First-principles data

At the B3LYP level, B2 RuGa (Pm-3m, no. 221) shows a mean atomic volume of 14.0 Å³/atom. As measured, it has a volume of 13.64 Å³/atom (diffraction).
At the vdW-DF3-opt2 level, macedonite (lead titanate) shows a mean atomic volume of 12.8 Å³/atom. When it is measured, the volume is 12.68 Å³/atom (298 K, diffraction).
At the vdW-DF2 level, Zr2Ag (I4/mmm, no. 139) shows a mean atomic volume of 22.9 Å³/atom. When it is measured, the volume is 21.08 Å³/atom (diffraction).
According to DFT-HSE06, lanthanum sulfide (Pnma, no. 62) has a mean atomic volume of 25.0 Å³/atom. Experiment gives La2S3 (Pnma) a volume of 25.78 Å³/atom (diffraction).
According to DFT-r2SCAN, uranium monoxide (Fm-3m, no. 225) has a mean atomic volume of 14.5 Å³/atom. Experiment gives UO (Fm-3m) a volume of 14.89 Å³/atom (diffraction).
According to DFT-PBEsol, cyanospinel potassium tetracyanomercurate has a mean atomic volume of 23.7 Å³/atom. In experiments on it, the volume is 23.61 Å³/atom (diffraction).
At the BEEF-vdW level, Ag2In2GeSe6 (Cc) shows a mean atomic volume of 28.6 Å³/atom. Experimentally, it has a volume of 25.76 Å³/atom (diffraction).
At the DFT-r2SCAN level, orthorhombic perovskite lanthanum gallate shows a mean atomic volume of 11.8 Å³/atom. Measurements on it find a volume of 11.78 Å³/atom (diffraction).
According to DFT-r2SCAN, tetradymite-type Sb2Te2Se (R-3m, no. 166) has a mean atomic volume of 32.3 Å³/atom. Measurements on Sb2Te2Se (R-3m) find a volume of 30.32 Å³/atom (302 K, diffraction).
At the DFT-r2SCAN level, NiAs-type PtSn (P63/mmc) shows a mean atomic volume of 20.3 Å³/atom. In the lab, it shows a volume of 19.78 Å³/atom (diffraction).
At the rVV10 level, GaCl3 (C2/m) shows a mean atomic volume of 28.4 Å³/atom. Experimentally, it has a volume of 29.31 Å³/atom (diffraction).
At the RPBE level, NaIn(TeO3)2 (Pbca, no. 61) shows a mean atomic volume of 16.7 Å³/atom. As measured, NaIn(TeO3)2 (Pbca) has a volume of 14.96 Å³/atom (298 K, diffraction).
According to optB86b-vdW, monoclinic lithium carbonate has a mean atomic volume of 9.8 Å³/atom. Experimentally, it has a volume of 9.73 Å³/atom (diffraction).
According to BLYP, BaSm2Ti4O12 (Pm) has a mean atomic volume of 13.1 Å³/atom.
At the LAK level, Ni2TiSn (Fm-3m, no. 225) shows a mean atomic volume of 14.6 Å³/atom. When it is measured, the volume is 14.11 Å³/atom (diffraction).
At the LAK level, α-iron tetraphosphide shows a mean atomic volume of 14.9 Å³/atom. In the lab, FeP4 (C2221) shows a volume of 14.13 Å³/atom (diffraction).